Computed values

compound  space group  method  result  observed
Pb2MnBr6  C2/m  r2SCAN+U+rVV10 shifted to the HSE06 gap  refractive index in the long-wavelength limit 2.22; ε∞ 4.92; refractive index at 589 nm 2.32; double refraction at long wavelengths 0.030; optical birefringence at 589 nm 0.034; Abbe number (νd) 17  -
Sr2SiO4  Fddd  r2SCAN shifted to the HSE06 gap  refractive index in the long-wavelength limit 1.68; ε∞ 2.83; refractive index at 589 nm 1.70; double refraction at long wavelengths 0.007; optical birefringence at 589 nm 0.008; Abbe number (νd) 59  Sr2SiO4 (P21/c): refractive index = 1.756 (at 589 nm, greatest principal value, immersion)
Li2Al2Si4O11(OH)2·H2O  P1  r2SCAN shifted to the HSE06 gap  refractive index in the long-wavelength limit 1.51; ε∞ 2.28; refractive index at 589 nm 1.52; double refraction at long wavelengths 0.023; optical birefringence at 589 nm 0.024; Abbe number (νd) 79  LiAlSi2O6(H2O) (bikitaite, P21/m): refractive index = 1.523 (at 589 nm, greatest principal value)
Nd3MnAlS7  P6_3  r2SCAN shifted to the HSE06 gap  refractive index in the long-wavelength limit 2.47; ε∞ 6.11; refractive index at 589 nm 2.61; double refraction at long wavelengths 0.015; optical birefringence at 589 nm 0.036; Abbe number (νd) 13  -
Tl2TcClF5  I4mm  r2SCAN shifted to the HSE06 gap  refractive index in the long-wavelength limit 1.80; ε∞ 3.24; refractive index at 589 nm 1.83; double refraction at long wavelengths 0.026; optical birefringence at 589 nm 0.031; Abbe number (νd) 34  -
TlGdSiS4  P2_1  r2SCAN+rVV10 shifted to the HSE06 gap  refractive index in the long-wavelength limit 2.39; ε∞ 5.71; refractive index at 589 nm 2.50; double refraction at long wavelengths 0.039; optical birefringence at 589 nm 0.042; Abbe number (νd) 16  -
C16H12I2N4  P2_1/c  r2SCAN+rVV10 shifted to the HSE06 gap  refractive index in the long-wavelength limit 1.95; ε∞ 3.80; refractive index at 589 nm 2.15; double refraction at long wavelengths 0.584; optical birefringence at 589 nm 0.762; direct optical absorption onset E_onset at 1 μm⁻¹ 2.23 eV  -
Mg2NiSbO6  P2_1/m  r2SCAN+U shifted to the HSE06 gap  refractive index in the long-wavelength limit 2.29; ε∞ 5.23; refractive index at 589 nm 2.78; double refraction at long wavelengths 0.477; optical birefringence at 589 nm 1.345; direct optical absorption onset E_onset at 1 μm⁻¹ 1.72 eV  -
AcAs  Fm-3m  r2SCAN+rVV10 shifted to the HSE06 gap  refractive index in the long-wavelength limit 3.65; ε∞ 13.3; refractive index at 589 nm 3.14; direct optical absorption onset E_onset at 1 μm⁻¹ 0.70 eV; calculated excess of the optical onset over the energy gap 0.28 eV; direct optical absorption onset E_onset at 10 μm⁻¹ 1.00 eV  -
K3NdHo2Te6  C2/m  r2SCAN+rVV10 shifted to the HSE06 gap  refractive index in the long-wavelength limit 2.50; ε∞ 6.24; refractive index at 589 nm 2.80; double refraction at long wavelengths 0.178; optical birefringence at 589 nm 0.323; direct optical absorption onset E_onset at 1 μm⁻¹ 2.81 eV  -
BaAtF  P4/nmm  r2SCAN+rVV10 shifted to the HSE06 gap  refractive index in the long-wavelength limit 2.00; ε∞ 4.02; refractive index at 589 nm 2.07; double refraction at long wavelengths 0.023; optical birefringence at 589 nm 0.024; Abbe number (νd) 24  -
Rb2Pt3USe6  Fmmm  r2SCAN+rVV10 shifted to the HSE06 gap  refractive index in the long-wavelength limit 2.62; ε∞ 6.84; refractive index at 589 nm 2.79; double refraction at long wavelengths 0.220; optical birefringence at 589 nm 0.210; direct optical absorption onset E_onset at 1 μm⁻¹ 1.85 eV  -
C4H10CaN2O5  P-1  r2SCAN+rVV10 shifted to the HSE06 gap  refractive index in the long-wavelength limit 1.61; ε∞ 2.58; refractive index at 589 nm 1.62; double refraction at long wavelengths 0.104; optical birefringence at 589 nm 0.110; Abbe number (νd) 63  -
Sr3SiO  Imma  r2SCAN+rVV10 shifted to the HSE06 gap  refractive index in the long-wavelength limit 3.44; ε∞ 11.8; refractive index at 589 nm 3.38; double refraction at long wavelengths 0.082; optical birefringence at 589 nm 0.076; direct optical absorption onset E_onset at 1 μm⁻¹ 0.62 eV  -
SrHf(BO3)2  R-3  r2SCAN shifted to the HSE06 gap  refractive index in the long-wavelength limit 1.74; ε∞ 3.02; refractive index at 589 nm 1.76; double refraction at long wavelengths 0.070; optical birefringence at 589 nm 0.073; Abbe number (νd) 61  -
FrFe2S3  Cmcm  r2SCAN+rVV10 shifted to the HSE06 gap  refractive index in the long-wavelength limit 2.40; ε∞ 5.74; refractive index at 589 nm 2.70; double refraction at long wavelengths 0.426; optical birefringence at 589 nm 0.620; direct optical absorption onset E_onset at 1 μm⁻¹ 2.50 eV  -
BaLa7Mg5Nb3O24  P1  r2SCAN shifted to the HSE06 gap  refractive index in the long-wavelength limit 2.09; ε∞ 4.35; refractive index at 589 nm 2.13; double refraction at long wavelengths 0.043; optical birefringence at 589 nm 0.045; Abbe number (νd) 33  -
Na3Ni(CO3)(PO4)  P21/m  r2SCAN+U shifted to the HSE06 gap  refractive index in the long-wavelength limit 1.59; ε∞ 2.53; refractive index at 589 nm 1.61; double refraction at long wavelengths 0.077; optical birefringence at 589 nm 0.080; Abbe number (νd) 59  -
AgC12N2H8Cl  C2  r2SCAN+rVV10 shifted to the HSE06 gap  refractive index in the long-wavelength limit 1.96; ε∞ 3.83; refractive index at 589 nm 2.05; double refraction at long wavelengths 0.583; optical birefringence at 589 nm 0.696; direct optical absorption onset E_onset at 1 μm⁻¹ 2.69 eV  -
C8H12N2O4S2Zn  P21  r2SCAN+rVV10 shifted to the HSE06 gap  refractive index in the long-wavelength limit 1.72; ε∞ 2.95; refractive index at 589 nm 1.74; double refraction at long wavelengths 0.071; optical birefringence at 589 nm 0.075; Abbe number (νd) 48  -
TlSr2Al2F11  I4/mmm  r2SCAN shifted to the HSE06 gap  refractive index in the long-wavelength limit 1.50; ε∞ 2.25; refractive index at 589 nm 1.51; double refraction at long wavelengths 0.002; optical birefringence at 589 nm 0.003; Abbe number (νd) 66  -
Ce2US6  Immm  r2SCAN shifted to the HSE06 gap  refractive index in the long-wavelength limit 3.33; ε∞ 11.1; refractive index at 589 nm 2.83; double refraction at long wavelengths 0.148; optical birefringence at 589 nm 0.432; direct optical absorption onset E_onset at 1 μm⁻¹ 1.39 eV  -
Sr2PtTeO6  C2/m  r2SCAN shifted to the HSE06 gap  refractive index in the long-wavelength limit 2.04; ε∞ 4.16; refractive index at 589 nm 2.09; double refraction at long wavelengths 0.086; optical birefringence at 589 nm 0.101; Abbe number (νd) 29  -
ζ-Nb2O5  -  r2SCAN shifted to the HSE06 gap  refractive index in the long-wavelength limit 2.30; ε∞ 5.29; refractive index at 589 nm 2.38; double refraction at long wavelengths 0.180; optical birefringence at 589 nm 0.213; Abbe number (νd) 22  refractive index = 2.64 (B, at 632.8 nm)
SrCo2(PO4)2  P-1  r2SCAN+U shifted to the HSE06 gap  refractive index in the long-wavelength limit 1.64; ε∞ 2.70; refractive index at 589 nm 1.66; double refraction at long wavelengths 0.031; optical birefringence at 589 nm 0.033; Abbe number (νd) 56  -
CaMgMnCl6  P42nm  r2SCAN+U shifted to the HSE06 gap  refractive index in the long-wavelength limit 1.72; ε∞ 2.97; refractive index at 589 nm 1.75; double refraction at long wavelengths 0.022; optical birefringence at 589 nm 0.022; Abbe number (νd) 45  -
Na5TaO5  C2/c  r2SCAN shifted to the HSE06 gap  refractive index in the long-wavelength limit 1.68; ε∞ 2.83; refractive index at 589 nm 1.71; double refraction at long wavelengths 0.038; optical birefringence at 589 nm 0.047; Abbe number (νd) 33  -
C11H11N3O2  Cc  r2SCAN+rVV10 shifted to the HSE06 gap  refractive index in the long-wavelength limit 1.76; ε∞ 3.11; refractive index at 589 nm 1.82; double refraction at long wavelengths 0.253; optical birefringence at 589 nm 0.323; Abbe number (νd) 17  -
CsRbPtTe2  Imm2  r2SCAN+rVV10 shifted to the HSE06 gap  refractive index in the long-wavelength limit 2.51; ε∞ 6.32; refractive index at 589 nm 2.87; double refraction at long wavelengths 0.738; optical birefringence at 589 nm 1.172; direct optical absorption onset E_onset at 1 μm⁻¹ 2.41 eV  -
CsPCl6  R-3m  r2SCAN+rVV10 shifted to the HSE06 gap  refractive index in the long-wavelength limit 1.77; ε∞ 3.14; refractive index at 589 nm 1.81; double refraction at long wavelengths 0.013; optical birefringence at 589 nm 0.019; Abbe number (νd) 29  -
U2PuO6  Immm  r2SCAN+U shifted to the HSE06 gap  refractive index in the long-wavelength limit 2.94; ε∞ 8.65; refractive index at 589 nm 2.20; double refraction at long wavelengths 0.675; optical birefringence at 589 nm 0.862; direct optical absorption onset E_onset at 1 μm⁻¹ 1.01 eV  -
FrLa(SeO4)2  P-3  r2SCAN shifted to the HSE06 gap  refractive index in the long-wavelength limit 1.62; ε∞ 2.61; refractive index at 589 nm 1.63; double refraction at long wavelengths 0.027; optical birefringence at 589 nm 0.028; Abbe number (νd) 53  -